Simulation summary

Formula	Symmetry	System	Method	Remark	Result	expt.
trigonal BaRhO<sub>6</sub>Br	P312	-	revM11	-	calculated lowest direct bandgap 7.718 eV	-
orthorhombic CdPbBiSb	I2<sub>1</sub>2<sub>1</sub>2<sub>1</sub>	-	OFR2	-	calculated E<sub>g</sub> 0.00 eV	-
rhombohedral Sc<sub>2</sub>PAlO<sub>6</sub>	R3	-	r²SCAN	-	calculated lowest direct bandgap 3.214 eV	-
monoclinic ordered Mg<sub>0.5</sub>Hg<sub>0.25</sub>Zn<sub>0.25</sub>S	Cm	(010) biaxial strain, ε = -3%	r²SCAN	-	strong optical absorption onset E<sub>onset</sub> at 10 μm⁻¹ 2.861 eV; optical reflectivity at a wavelength of 589 nm 20.49 %; optical constant n at 589 nm 2.635; k at 589 nm 0.203; optical constant n at 193 nm 2.746; k at 193 nm 1.495	-
LaScAl2O6	P-3m1	+1% uniaxial strain along [11-20]	WC	-	calculated lowest direct bandgap 3.764 eV	-
hexagonal TiZnAl	P6<sub>3</sub>/mmc	+2% [1-100] uniaxial strain	HSE	-	calculated E<sub>g</sub> 0.00 eV	-
monoclinic CoSb<sub>3</sub>Se<sub>3</sub>S<sub>5</sub>	Cm	-	PBEsol+DMFT	-	largest local d moment surviving at long times in the paramagnet 0.186 μ_B; maximum instantaneous local moment of a d shell 1.338 μ_B; mass enhancement m*/m 1.085	-
CoCu4Al7	Cmm2	-	rSCAN	-	DOS near E<sub>F</sub> (about ±0.4 eV) 0.371 states/eV per atom	-
ZrSi	Cmmm	-	LAK	-	average volume per atom 18.7 Å³/atom	ZrSi (Cmcm): volume = 17.49 Å³/atom (diffraction)
ZnSb2O6	C2/m	-	GGA-PBEsol	doubtful	orientationally averaged effective hole mass (harmonic average) 1.446 m_0	-
tetragonal ordered Hf<sub>0.5</sub>Zr<sub>0.5</sub>PtPd<sub>2</sub>	P4/mmm	(110) biaxial strain, ε = +0.8%	vdW-DF3-opt2	-	calculated E<sub>g</sub> 0.00 eV	-
tetragonal Ba<sub>2</sub>Sc<sub>2</sub>O<sub>5</sub>	P4/mmm	at 9 GPa	r²SCAN	-	average electron effective mass 0.70 m_0	-